compound; symmetry; system; theory; mean atomic volume [Å³/atom]; measured
LiAgTa2O6; R3; (0001) plane strained biaxially by -1%; MACE-MPA-0 (machine-learned potential); 11.8; -
Si4C3Ge; Cm; +2% [001] uniaxial strain; PET-OMAD-S (machine-learned potential); 12.6; -
LuGaPAs; Pmm2; (010) plane strained biaxially by +0.8%; PET-OMat-S (machine-learned potential); 26.9; -
layered hexagonal AlN; -; -; DFT (PBE); 9.9; AlN (P63mc): volume = 10.43 Å³/atom (diffraction)
LaPt2Zn; P6_3/mmc; -; DFT (PBEsol); 18.4; -
YRu3Si2; P6/mmm; -; PET-MAD-S 1.6 (machine-learned potential); 15.9; -
orthorhombic SnS; Pnma; (100) plane strained biaxially by +1.5%; rev-vdW-DF2; 25.1; unstrained SnS (Pnma): volume = 24.54 Å³/atom (diffraction)
Al3Mo2; Fmmm; -; DFT (PBEsol); 15.6; -
AsB3O6; C2; +3% [001] uniaxial strain; DFT (r2SCAN); 11.0; -
HfNbTi2O8; Pmmm; -; DFT (r2SCAN); 11.3; -
InGa2AlP4; Pm; -1% [001] uniaxial strain; MACE-MPA-0 (machine-learned potential); 22.2; -
NiSi2; Fm-3m; at p = 16 GPa; DFT-LDA; 11.9; NiSi2 (Fm-3m) at ambient pressure: volume = 13.17 Å³/atom (diffraction)
γ-Ge3N4; -; -; DFT (PBE); 10.3; -
Pb2HfTiO6; P4mm; (001) plane strained biaxially by -1.5%; DFT-LDA; 12.8; -
HfMoSi; Pnma; -; MACE-MPA-0 (machine-learned potential); 16.5; -
MgTi11Si8; P4/m; (001) plane strained biaxially by +1.6%; DFT (PBE); 15.7; -
TaVWN3; Amm2; -2.4% [001] uniaxial strain; DFT (r2SCAN); 9.8; -
ordered EuS0.5Te0.5; P4/mmm; -2% [001] uniaxial strain; MACE-MPA-0 (machine-learned potential); 30.0; -
ZrPCl; P3m1; -; DFT-LDA; 22.0; -
Pb2GaTaN4; P4mm; at p = 9 GPa; DFT (PBEsol); 13.8; -
FeCoPt; P3m1; -; DFT (PBEsol); 12.6; -
Ti8CN3; P2/m; at 12 GPa; DFT (r2SCAN); 11.9; -
Ti3Zn; Pm-3m; -; MACE-MPA-0 (machine-learned potential); 16.2; -
LaNdCuO4; I4mm; -0.8% [110] uniaxial strain; DFT (PBE); 13.9; -